DFT results

## H5 Ni1 Ta4 in I-4, No. 82
a learned potential, on a structure that the potential relaxed and DFT didn't results
volume by a learned potential, on a structure that it relaxed and DFT didn't: 9.56 Å³ per atom
formation energy by a learned potential, on a structure that it relaxed and DFT didn't: -0.069 eV per atom
energy above rivals by a learned potential, on a structure that it relaxed and DFT didn't: 122 meV per atom

## Li2 O4 S1 in R3c, No. 161
a learned potential, on a structure that the potential relaxed and DFT didn't results
volume by a learned potential, on a structure that it relaxed and DFT didn't: 14.66 Å³ per atom
formation energy by a learned potential, on a structure that it relaxed and DFT didn't: -2.094 eV per atom
energy above rivals by a learned potential, on a structure that it relaxed and DFT didn't: 74 meV per atom
expt.: Li2 O4 S1 (P21/c): volume 11.70 Å³/atom (diffraction), formation enthalpy -1436.4 kJ/mol, or -2.1268 eV/atom (298.15 K, solution calorimetry)